Task: estimate the optB88-vdW result for B6K (Pm-3m, no. 221).
Answer: lattice constant a 4.212 Å
Experiment gives it a = 4.233 Å (cubic).

Q: What does r2SCAN+D4 give for half-Heusler MnNiSb (F-43m, no. 216)?
A: The lattice constant a is 5.869 Å.
Experimentally, it has a = 5.903 Å (bulk).

Q: What does PET-OMATPES (a learned potential that was trained on r2SCAN), at its own relaxed structure and not DFT's give for aragonite-type CO3Sr?
A: The volume is 13 Å³/atom.
Experiment gives it a volume of 12.84 Å³/atom (diffraction).

Q: What does GGA-PBEsol give for B27 BFe?
A: The formation energy is -0.4 eV/atom.
When BFe (Pnma) is measured, the formation enthalpy is -71.1 kJ/mol (orthorhombic, 298.15 K).

Task: estimate the rev-vdW-DF2 result for H3O6RbSe2 (P212121, no. 19).
Answer: volume 14 Å³/atom
Measurements on it find a volume of 13.74 Å³/atom (diffraction).

Task: estimate the HSE result for BaI4O12Pd (P1, no. 1).
Answer: calculated band gap 3.9 eV
Experimentally, it has a band gap of 1.97 eV (UV-vis diffuse reflectance).

Task: estimate the HSE result for spinel CdCr2Se4.
Answer: lattice constant a 10.810 Å
In the lab, it shows a = 10.733 Å (single crystal, single-crystal X-ray diffraction).

Task: estimate the r²SCAN result for orthorhombic ZnSiN2 (Pna21).
Answer: lattice constant a 5.229 Å, lattice constant b 6.251 Å and lattice constant c 5.019 Å
When it is measured, a = 5.246, b = 6.28, c = 5.022 Å (powder XRD, on the paper's own axes).

Q: What does revPBE give for Cl5KPb2 (P21/c, no. 14)?
A: The bulk modulus is 7 GPa.

Task: estimate the PBE+D3 result for rock-salt HfN.
Answer: isotropic shear modulus 161 GPa, isotropic Young's modulus 405 GPa, isotropic Poisson's ratio 0.257, elastic constant C11 617 GPa, elastic constant C12 108 GPa and elastic constant C13 108 GPa
Experimentally, it has a shear modulus of 202 GPa (cubic), a Young's modulus of 498 GPa (rock salt, orientation average from single-crystal elastic constants), a Poisson's ratio of 0.25 (cubic), a C11 of 679 GPa (295 K, neutron scattering) and a C12 of 119 GPa (295 K, neutron scattering).

Task: estimate the SCAN result for BaHgS2 (Pmc21).
Answer: volume 28 Å³/atom
Measurements on BaHgS2 (Pmc21) find a volume of 27.86 Å³/atom (296 K, diffraction).

Task: estimate the PBE+D3 result for AlCaF6Li (P-31c, no. 163).
Answer: lattice constant a 5.034 Å and lattice constant c 9.667 Å
Experiment gives it a = 5.02, c = 9.67 Å (colquiriite).

Task: estimate the r2SCANh result for Th3P4-type La3S4.
Answer: bulk modulus 84 GPa
Experimentally, La3S4 (I-43d) has a bulk modulus of 74 GPa.

Q: What does r²SCAN give for La3Te4 (I-43d)?
A: The cohesive energy is 4.84 eV per atom.

Task: estimate the rVV10 result for pyrite CoS2.
Answer: volume 14 Å³/atom
As measured, CoS2 (Pa-3) has a volume of 14.16 Å³/atom (295 K, diffraction).

Task: estimate the rev-vdW-DF2 result for In2O4Sr (Pnma, no. 62).
Answer: volume 13 Å³/atom
In the lab, In2O4Sr (Pnma) shows a volume of 13.10 Å³/atom (diffraction).

Task: estimate the revTPSS result for NbAu2 (P6/mmm).
Answer: volume 17 Å³/atom
As measured, it has a volume of 16.69 Å³/atom (diffraction).

Q: What does r2SCAN+D3 give for cuprostibite (Cu2Sb)?
A: The formation energy is 0.0 eV/atom.
Measurements on it find a formation enthalpy of -12.6 kJ/mol (298 K).

Q: What does r2SCAN0 give for ZnIn2Te4 (I-4)?
A: The lattice constant a is 6.186 Å and the lattice constant c is 12.422 Å.
When it is measured, a = 6.12 Å (x-ray diffraction).

Task: estimate the HSEsol result for CoNb2O6 (Pbcn, no. 60).
Answer: volume 11 Å³/atom
Experimentally, it has a volume of 11.32 Å³/atom (diffraction).

Q: What does SCAN give for I3KO13V2 (Ima2, no. 46)?
A: The formation energy is -1.3 eV/atom.

Task: estimate the HSE06+D3 result for CdCl2 (R-3m).
Answer: volume 24 Å³/atom
When it is measured, the volume is 24.94 Å³/atom (diffraction).

Task: estimate the GGA-PBE result for orthorhombic BaI2.
Answer: volume 44 Å³/atom
When it is measured, the volume is 42.18 Å³/atom (diffraction).

Task: estimate the vdW-DF3-opt2 result for Rb5Li6B11O22 (C2).
Answer: lattice constant a 11.605 Å, lattice constant b 7.124 Å, lattice constant c 13.683 Å and cell angle β 106.55 degrees